Computed values

Calculations on Dy3Ni6Ga2 [Im-3m, No. 229] with r2SCAN meta-GGA yield a volume of 15.6 Å³/atom. Calculations on gallium-doped silicon grown at 1200 °C with a dopant concentration of 10^19.78 cm⁻³ with HSE (25% exact exchange in Si, 33% in Ge) defect energies with mass action yield a log10 of the holes per cm³ of 19.78, a log10 of the solubility per cm³ of 20.06 and a supersaturation of -0.159 eV. Calculations on Ba2RhTaO6 [Fm-3m, No. 225] with HSE06 hybrid DFT yield a computed least direct gap of 3.05 eV. Calculations on OV⁰ in 3C-SiC at (+0.8, +0.8, 0)% strain with VASP (PBE, k-mesh) yield a zero-phonon line of 1.001 eV and a Stark dipole along z of -1.19 D. With r2SCAN+rVV10, we obtain for alpha-MgCl2 [R-3m, No. 166] a formation energy of -2.21 eV/atom. When MgCl2 (R-3m) is measured, the formation enthalpy is -153.28 kcal/mol (chloromagnesite). Calculations on the (001) surface of NbS3-V [P21/m] with DFT (PBE) (remark: perhaps lowered by a distortion) yield a surface energy of 0.01 J/m2. Calculations on Au(111)-supported Au3Cu with an interlayer of Pt (200 °C) with RPBE adsorption energies and vibrations in a desorption rate by detailed balance yield a desorption temperature of 153 K. Calculations on LaIr2B2(010) surface [Fddd, No. 70] with DFT (PBE) yield a work function of 4.01 eV. Calculations on PbTaF7 [P21/m, No. 11] with r2SCAN meta-GGA yield a volume of 13.5 Å³/atom. With r2SCAN meta-GGA, we obtain for RhAgZn2 [P4/mmm, No. 123] a computed band gap of 0.00 eV. With r2SCAN+rVV10, we obtain for NaGaTe2 [I-42d] a density of 4.39 g/cm³, an energy above competing phases of 19 meV/atom and a cohesive energy of 2.98 eV/atom. With r2SCAN+rVV10, we obtain for HgGa2SeS3(201) surface [P1, No. 1] a semilocal ionisation energy of 6.82 eV and a semilocal electron affinity of 4.90 eV. Calculations on the H–Si(O)(O)–S–Si–OH dimer under +2% strain with VASP (PBE, half hole) yield a O 1s shift of 0.06 eV and a Si 2p shift of the right atom of 1.40 eV. Calculations on the Ir(111) surface under +2% strain at 150 °C with RPBE harmonic vibrations yield a M-CO stretch of atop CO of 518 cm⁻¹ and a C-O stretch of atop CO of 2041 cm⁻¹. Calculations on 10 um of 2H-Ga3InN4 at a doping level of 1E16/cm3 with DFT (PBEsol) yield an energy above the binaries of 42.6 meV per atom. Calculations on SrAlSiH [P3m1, No. 156] with r2SCAN+rVV10 yield a magnetic moment of 0.00 μB/atom. Calculations on palmierite-type Sr3(PO4)2 with r2SCAN+U, at the ground state's structure yield an estimated depth of Eu²⁺'s 5d level below the conduction band of 1.15 eV. Calculations on CuGaSe2, doped with 10^19 cm⁻³ Li, grown at 600 °C with anion share 1 and copper share 1 with VASP (PBEsol) yield an acceptor level of 0.0408 eV. Calculations on CsRh2Pb2(001) surface [I4/mmm, No. 139] (alternative termination) with DFT (PBE) yield a surface energy of 0.42 J/m2. Calculations on NaLaSiSe4 [Ama2] with r2SCAN+rVV10 yield a formation energy of -1.41 eV/atom. With a calculation of Ce³⁺'s light (PBEsol ΔSCF and a learned potential's force constants), we obtain for SrHI [P4/nmm] a width of each of Ce³⁺'s two emission bands at 300 K of 353 meV. Calculations on Al2TeSe [P-3m1] with HSE06+D3 yield a volume of 26.8 Å³/atom. Calculations on NaBi3O4Br2 [Amm2] with r2SCAN meta-GGA yield a magnetic moment of 0.00 μB/atom. Calculations on interstitial H in Ti3OsGa5 [P-62m, No. 189] with r2SCAN meta-GGA yield a binding energy of one added H atom of -0.36 eV, a volume that one added H atom takes up of 2.1 Å³ and a change of the cell's net moment with one H atom added of 0.00 μB.